DFT results

r2SCAN gives K7NaSc8Cl16F16 (No. 42) a V/N of 22.1 Å^3/atom.

r2SCAN predicts that La2CuGaSi (No. 12) has a V/N of 23.3 Å^3/atom.

PBE predicts that AcPt2Pb2 (No. 139) has a V/N of 26.0 Å^3/atom.

r2SCAN predicts that AlTh2GeTe2 (No. 71) has a V/N of 27.6 Å^3/atom.

r2SCAN gives HfSiSe (P4/nmm) a V/N of 19.3 Å^3/atom. Experimentally, it has a volume of 18.27 Å³/atom (diffraction).

PBE predicts that ThRu3B2 (No. 191) has a V/N of 13.6 Å^3/atom. Measurements on it find a volume of 13.54 Å³/atom (diffraction).

r2SCAN+rVV10 gives YCoSi (Pnma) a V/N of 16.6 Å^3/atom.

r2SCAN gives SmOsIrP2 (P4/nmm) a V/N of 16.4 Å^3/atom.

r2SCAN+rVV10 predicts that cubic CsPbCl3 (Pm-3m) has a V/N of 35.6 Å^3/atom. Measurements on it find a volume of 35.22 Å³/atom (diffraction).

r2SCAN+rVV10 predicts that LuAlO3 (No. 161) has a V/N of 9.9 Å^3/atom.

r2SCAN gives ScMg3 (No. 194) a V/N of 22.8 Å^3/atom.

r2SCAN predicts that VRhSb (No. 62) has a V/N of 17.3 Å^3/atom.

r2SCAN gives Eu2NH2 (No. 164) a V/N of 14.9 Å^3/atom.

r2SCAN+D4 gives AgAlSeS (No. 24) a V/N of 22.5 Å^3/atom.

r2SCAN+rVV10 predicts that SrCoN (No. 63) has a V/N of 18.5 Å^3/atom.

r2SCAN gives Ta4Si3As5 (P-42m) a V/N of 16.4 Å^3/atom.

r2SCAN gives Sc2Ti8As11 (No. 187) a V/N of 18.3 Å^3/atom.

r2SCAN+rVV10 gives Hf2S (P63/mmc) a V/N of 19.2 Å^3/atom.

r2SCAN predicts that Ir5SiSb2 (No. 140) has a V/N of 16.3 Å^3/atom.

r2SCAN+rVV10 predicts that BaNiPoO6 (No. 149) has a V/N of 14.9 Å^3/atom.

r2SCAN gives InTaN2 (P-6m2) a V/N of 13.9 Å^3/atom.

HSE06+D3 gives NbTe2I2 (P-1) a V/N of 30.5 Å^3/atom.

r2SCAN+rVV10 gives B2 ZrPd (Pm-3m) a V/N of 18.4 Å^3/atom.

r2SCAN+rVV10 gives KBe4P3 (No. 123) a V/N of 15.5 Å^3/atom.

r2SCAN predicts that RbIr2As2 (No. 139) has a V/N of 22.8 Å^3/atom.

r2SCAN gives Dy2ScNbO7 (Imma) a V/N of 12.5 Å^3/atom.

r2SCAN gives Sc3IrGa3Si2 (P-62m) a V/N of 16.9 Å^3/atom.

r2SCAN predicts that NbCoAs (No. 62) has a V/N of 13.9 Å^3/atom.

PBE predicts that Ca3Mg (No. 221) has a V/N of 36.5 Å^3/atom.

r2SCAN predicts that SmMgNi4 (No. 216) has a V/N of 14.2 Å^3/atom.

r2SCAN predicts that rocksalt ZnO has a V/N of 9.7 Å^3/atom. Measurements on ZnO (P63mc) find a volume of 11.90 Å³/atom (293 K, diffraction).

r2SCAN predicts that Th2NiCu (No. 225) has a V/N of 21.9 Å^3/atom.